We ran hybrid DFT (HSE06) on LaGaH₄F₂ (I4/mmm) and found that its calculated bandgap energy is 2.7 eV. When Ti₂FeIr₂CuGa₂ (P4̄m2) (-1.5% biaxial strain in the (001) plane) is calculated with BEEF-vdW, the total magnetic moment per atom is 0.1 μB per atom. We ran DFT (r2SCAN) on Ba2CuO2F2 (I4/mmm) (at 2 GPa) and found that its dilatation ΔV/V is -2.123 %. When Ti4Mn3Fe (I4/mmm) (-0.8% uniaxial strain along [001]) is calculated with DFT (PBEsol), the volume per atom is 13 A^3/atom. We ran DFT (r2SCAN) on Nb4Al3 (I4/mmm) and found that its volume per atom is 17 A^3/atom. When Sr₂NiO₃I (P4/nmm) is calculated with rMGGAC, the total magnetic moment per atom is 0.2 μB per atom. When molybdenum zirconium tungsten carbide (MoZrW₂C₄) (P2/m) is calculated with DFT (r2SCAN), the formation energy is -0.2 eV atom⁻¹. We ran PET-OMat-S (machine-learned potential) on Ti₂VIr₂CoAl₂ (I4̄) and found that its bulk modulus is 178 GPa. When Co3Zn2Si (P-3m1) is calculated with PET-OMat-S (machine-learned potential), the volume per atom is 11 A^3/atom. We ran DFT (r2SCAN) on potassium gold tin telluride (K₂Au₂SnTe₄) (C222) and found that its formation energy is -0.5 eV atom⁻¹. When Sr2ZrTiO6 (P4/mmm) (on the lattice of Ca2ZrTiO6) is calculated with AM05+U (remark: doubtful), the m_h* (harmonic average over directions) is 1.237 m_e. When Ni12AlSi3 (P4/mmm) (+1.5% uniaxial strain along [001]) is calculated with hybrid DFT (HSE06), the D(E) averaged from about 0.4 eV below to about 0.4 eV above E_F is 0.536 states/eV per atom, the energy difference ΔE with respect to the unstrained lattice is 0.992 meV/atom and the applied uniaxial stress (σ > 0 for tension) is 2.385 GPa. We ran DFT (r2SCAN) on NaPuCO5 (P63/mmc) (+3.6% biaxial strain in the (11-20) plane, other dimensions held) and found that its total magnetic moment per atom is 0.4 μB per atom. We ran HISS on the Ba-Sr-Ir-Zn compound BaSrIrZn₆ (P3m1) and found that its volume per atom is 22 A^3/atom. We ran DFT (r2SCAN) on Mn2S3 (R-3c) (at 6 GPa) and found that its total magnetic moment per atom is 0.0 μB per atom. When InGa₂AlP₂N₂ (P2) (+2% uniaxial strain along [010]) is calculated with LAK, the D(E) averaged from about 0.2 eV below to about 0.2 eV above E_F is 0.040 states/eV per atom. When the Sc-Rh-Pd-Ga compound Sc₄RhPd₂Ga (R3̄m) is calculated with DFT (r2SCAN), the D(E) averaged from about 0.2 eV below to about 0.2 eV above E_F is 0.482 states/eV per atom. When TiRhCoGe (R3m) (-1.6% biaxial strain in the (0001) plane) is calculated with DFT (r2SCAN), the total magnetic moment per atom is 0.0 μB per atom. When calcium lead telluride (CaPbTe₂) (P4/mmm) is calculated with DFT (r2SCAN), the formation energy is -1.2 eV atom⁻¹. Experimentally, BaTiS3 (quasi-1D hexagonal, P63cm) has a band gap of 0.28 eV (optical absorption). We ran hybrid DFT (HSE06) on barium titanium sulfide (BaTiS₃) (P3m1) and found that its calculated bandgap energy is 1.5 eV. We ran vdW-DF-cx on InB₇N₈ (Imm2) and found that its D(E) averaged from about 0.4 eV below to about 0.4 eV above E_F is 0.043 states/eV per atom. When TaSe2 (R-3m) (+1.6% uniaxial strain along [1-100]) is calculated with DFT (LDA), the D(E) averaged from about 0.2 eV below to about 0.2 eV above E_F is 0.587 states/eV per atom and the average electron speed at the Fermi level is 4.630 10⁵ m/s. We ran DFT (PBEsol) on ZrRhPdCu (Pmmm) and found that its bulk modulus is 193 GPa. We ran DFT (PBEsol) on Pb₄SSe₂Te (Fmmm) and found that its ΔE vs. I4̄m2 order is -7.042 meV/atom. We ran hybrid DFT (HSE06) on Cd₆S₂Se₃Te (Cm) and found that its min. Se–1NN distance is 2.626 Å and its largest Se–ligand distance in the first coordination shell is 2.691 Å. We ran r2SCAN-L on strontium platinum silicide (Sr₂Pt₄Si₃) (I4̄m2) (-1% biaxial strain in the (100) plane) and found that its D(E) averaged from about 0.2 eV below to about 0.2 eV above E_F is 0.603 states/eV per atom. When calcium ruthenium oxide (Ca₂Ru₃O₈) (C2/m) is calculated with DFT (LDA) (remark: doubtful: it includes the strain energy of another functional's geometry), the formation energy is -2.0 eV atom⁻¹. When the Mn-Fe compound MnFe (Cmmm) (+2.4% biaxial strain in the (010) plane, other dimensions held) is calculated with DFT (PBEsol) (remark: doubtful), the total magnetic moment per atom is 0.0 μB per atom. When WNi5Al4 (P4/mmm) (+1.5% biaxial strain in the (001) plane) is calculated with DFT (PBEsol), the volume per atom is 12 A^3/atom. Measurements on unstrained SrB2S4 (R-3) find a volume of 21.93 Å³/atom (diffraction). We ran MACE-MPA-0 (machine-learned potential) on SrB₂S₄ (R3̄) (+2% biaxial strain in the (0001) plane) and found that its volume per atom is 24 A^3/atom. We ran DFT (PBEsol) on InVF6 (Fm-3m) (on the lattice of LuVF6) and found that its degree of spin polarisation around E_F is 100 % and its maximum spin magnetic moment on a single atom is 1.823 μB. We ran SevenNet-l3i5 (machine-learned potential) on the Cd-In compound Cd₃In (Pm3̄m) (+2.4% biaxial strain in the (001) plane, other dimensions held) (remark: without LO-TO splitting) and found that its highest phonon wavenumber at q = 0 (without LO–TO splitting) is 71 1/cm.